Simulation summary

compound, space group, theory, calculated band gap [eV], experimental value
triclinic MnV₂O₅, P1̄, PBE+U, 0.70, -
rhombohedral NaInS₂, R3̄m, hybrid DFT (HSE06), 2.83, band gap = 2.3 eV
trigonal Mg₂NCl (magnesium nitride chloride), P3m1, DFT (r2SCAN), 2.44, -
monoclinic Bi₂CdS₄, C2/m, DD-r2SCANH with spin-orbit coupling, 1.60, -
orthorhombic LaBiAl₂O₆, Pmc2₁, hybrid DFT (HSE06), 4.97, -
trigonal LiCaAlAs₂, P3m1, hybrid DFT (HSE06), 1.14, -
trigonal Mn₅As₂Te₂, P3̄m1, hybrid DFT (HSE06), 1.12, -
cubic Ag₃TaS₄, P4̄3m, DFT (r2SCAN), 2.05, -
hexagonal HfIrBe, P6̄2m, DFT (PBEsol), 0.00, -
tetragonal BaLa₂PdO₅, P4/mbm, hybrid DFT (HSE06), 4.30, -
orthorhombic Zr₃Ir₃Bi₂Sb, Imm2, hybrid DFT (HSE06), 1.46, -
Sr(OCN)2, Fdd2, DFT (r2SCAN), 5.67, -
tetragonal NpRh₂As₂, P4/nmm, DFT (PBE), 0.00, -
hexagonal Y₂NiAs₂, P6₃/mmc, DFT (PBE), 0.00, -
rhombohedral SrMg(CO₃)₂, R3̄, hybrid DFT (HSE06), 7.06, -
tetragonal LiCuAl₂Se₄, I4̄, hybrid DFT (HSE06), 2.99, -
orthorhombic ordered Sr₀.₅Ca₀.₅HfO₃, Pmc2₁, DFT (r2SCAN), 4.90, -
tetragonal BiSI (bismuth thioiodide), I4/m, hybrid DFT (HSE06), 2.14, BiSI (Pnma): band gap = 1.56 eV (experimental value quoted from Springer Materials)
cinnabar-type mercury(II) selenide, P3₂21, hybrid DFT (HSE06), 1.56, HgSe (F-43m): band gap = 0.0 eV (zero-gap material)
RbAuS2, P4/mbm, DFT (r2SCAN), 1.38, -
GaTeI, Pnnm, hybrid DFT (HSE06), 2.35, -
hexagonal LuFe₃B₂, P6/mmm, DFT (r2SCAN), 0.00, -
orthorhombic TlFe₂S₃, Cmcm, hybrid DFT (HSE06), 2.28, -
orthorhombic Na₃YCu₂Se₄, Pmma, hybrid DFT (HSE06), 1.62, -
tetragonal HfNBr (hafnium nitride bromide), P4/nmm, hybrid DFT (HSE06), 3.37, -
cubic LiAlSiI₃Br₅, P2₁3, hybrid DFT (HSE06), 4.05, -
tetragonal CsAgCl₂, -, hybrid DFT (HSE06), 3.70, "CsAgCl2 (Cmcm): optical gap = 4.38 eV (powder, indirect, microcrystals grown with NaCl additive (Na/Ag = 0.5), Tauc plot)"
tetragonal RbOH (rubidium hydroxide), P4mm, hybrid DFT (HSE06), 5.63, -
cubic TlI (thallium monoiodide), F4̄3m, hybrid DFT (HSE06), 3.23, TlI (Cmcm): band gap = 2.8 eV
tetragonal CuMnWO₆, P4̄2₁m, DFT (r2SCAN), 0.36, -
monoclinic Ba₂LaBiO₆, C2/m, r2SCANh, 3.51, "optical gap = 1.77 eV (monoclinic double perovskite, powder, diffuse reflectance)"
trigonal MnCuSeAt, P3m1, hybrid DFT (HSE06), 2.42, -